Calculated properties

1. (112̄0) BaCu₂Se₂ surface [P3̄m1, trigonal], d_slab = 4.2 Å: HISS+SOC computed minimum direct band gap 2.352 eV [measured: BaCu2Se2 (Pnma): optical gap 1.8 eV (roughly, at room temperature, by optical transmission and diffuse reflectance, on a polycrystal)]
2. Mg₅AgSn₄ [P4/mmm, tetragonal]: r2SCAN+SOC (remark: doubtful) average DOS within approximately ±0.4 eV of the Fermi level 0.404 states/eV per atom
3. Ti₂GaN MAX phase: r2SCAN+rVV10 average DOS within approximately ±0.4 eV of the Fermi level 0.415 states/eV per atom
4. Sc₅O₂ [C2/c, monoclinic], C incorporated on the O sublattice (CO), 12.5% C-doped: LDA average DOS within approximately ±0.4 eV of the Fermi level 1.109 states/eV per atom
5. (010) Ca₃Ni₂Sn₄ surface [C2/m, monoclinic], d_slab = 4.6 Å: HSE06 (remark: doubtful: it includes the strain energy of another functional's geometry) surface energy σ 0.86 J/m²
6. V₂Sn₂S₅Se₃ [Cm, monoclinic], isolated sheet, 1L: rVV10 cleavage energy Ecl 0.39 J/m²
7. (100) TaW₄ surface [I4/m, tetragonal], d_slab = 10.7 Å: LDA average DOS within approximately ±0.2 eV of the Fermi level 0.765 states/eV per atom
8. ScMnSi [P4/nmm], (100) surface, 3.7 Å film: HSE06 (remark: doubtful: it includes the strain energy of another functional's geometry) surface energy σ 1.82 J/m²
9. Pb₃SSeTe [P2₁/m, monoclinic]: HSE06 average volume per atom 35.5 Å^3/atom
10. KH2PO4 [Fdd2], As substituting for P, 1 in 4: DD-RSH-CAM computed max. energy gap near EF 10.18 eV, computed HOMO-LUMO energy gap ΔEHL 10.18 eV [measured: undoped KH2PO4 (I-42d): band gap 6.95 eV (298 K)]
11. L10 PtMn, Ir incorporated on the Pt sublattice (IrPt), 1 out of 16: r2SCAN net magnetic moment of the simulation cell (spin only) 0.000 μ_B
12. (100) VW₄Si₃ surface [I4/mcm, tetragonal], d_slab = 9.6 Å: HSE06 E_vac − EF 4.79 eV
13. YRuP [P6̄2m, hexagonal], Au incorporated on the Ru sublattice (AuRu), 1 out of 9: HSE06 average DOS within approximately ±0.4 eV of the Fermi level 0.197 states/eV per atom
14. lizardite (Mg₃H₄Si₂O₉) [P31m, trigonal]: rVV10 ΔEf -2.37 eV per atom [measured: Mg3H4Si2O9 (chrysotile, antigorite): formation enthalpy -4360 kJ/mol, or -2.5105 eV/atom (298.15 K)]
15. SrNi₂P₂ [I4/mmm, tetragonal]: PBEsol+DMFT largest long-lived d-shell local moment in the paramagnetic state 0.055 μ_B, max. d-shell μ_inst 1.002 μ_B, quasiparticle mass enhancement 1.189
16. (010) Cu₂CdGeS₃Te surface [Cm, monoclinic], d_slab = 11.9 Å: HSE06 computed minimum direct band gap 1.987 eV
17. Li₂AgI₃ [Cmc2₁, orthorhombic]: MACE-MPA-0+D3(BJ) (machine-learned potential) average volume per atom 32.4 Å^3/atom
18. In6NP3As2 [Pm], Ge substituting for In (site 2 of 6), 1 in 12: r2SCAN ΔE_sub 0.66 eV
19. (112̄0) AgTlO₂ surface [R3̄m, rhombohedral], d_slab = 3.4 Å: HSE06 computed Eg 1.88 eV
20. Ta2Ru3IrAl2 [P4mm], (110) surface, 8.7 Å film: PBEsol average DOS within approximately ±0.2 eV of the Fermi level 0.483 states/eV per atom
21. Ag₆GaAl [P4/mmm, tetragonal], neutral Ag antisite on the Al site (AgAl), 32-atom supercell, referenced to the pure elements: HSE06 (remark: doubtful: it includes the strain energy of another functional's geometry) E_form 0.08 eV
22. In2PSb [I-42d], (110) surface, 8.8 Å film: r2SCAN CBM depth below vacuum 3.78 eV
23. Ta₄Mo, slab model of the (001) surface, approximately 8 Å thick, {100} in cubic notation, with niobium replacing the outermost tantalum: PBEsol average distance from each atom to its closest neighbor 2.762 Å, vertical height h between the lowest and highest atoms 6.259 Å, shortest interatomic distance between a substituted site and the remainder of the film 2.756 Å
24. AmCl3 [P63/m], neutral O interstitial, 24-atom cell: PBEsol (remark: doubtful) average DOS within approximately ±0.4 eV of the Fermi level 1.614 states/eV per atom, near-EF spin polarization 100 %, net magnetic moment of the simulation cell (spin only) 34 μ_B